LDA gives PRbSe6 in Pca21 an average volume per atom of 26.2 Å^3/atom. As measured, PRbSe6 (Pca21) has a volume of 28.92 Å³/atom (293 K, diffraction).

rev-vdW-DF2 gives D022 TiAl3 in I4/mmm an average volume per atom of 15.8 Å^3/atom.

G₀W₀@r²SCAN predicts that B8Cd12Ge17O58 in P-4 (on the r2SCAN structure) has a calculated smallest direct gap of 4.71 eV.

rev-vdW-DF2 gives KBH4 in P42/nmc a lattice constant a of 4.656 Å and a lattice parameter c of 6.523 Å. Experimentally, it has a = 4.7, c = 6.598 Å (10 K, X-ray powder diffraction).

HSE06+D3 gives beta-selenium tetrachloride a calculated smallest direct gap of 3.94 eV.

rev-vdW-DF2 predicts that alpha-diniobium carbide in Pnma has a formation energy from the elements of -0.55 eV/atom. Measurements on Nb2C (phase not stated) find a formation enthalpy of -194.97 kJ/mol (298 K).

HSE06, corrected for spin-orbit coupling gives NbFeSb (niobium iron antimonide) in F-43m a formation energy from the elements of -0.03 eV/atom.

G0W0 and the Bethe-Salpeter equation, for the lowest exciton, which may be dark or indirect gives K4Nb6O17 (tetrapotassium hexaniobate) in Pna21 (on the r2SCAN structure) a calculated optical bandgap of 3.74 eV. Experiment gives it a band gap of 3.5 eV (layered compound).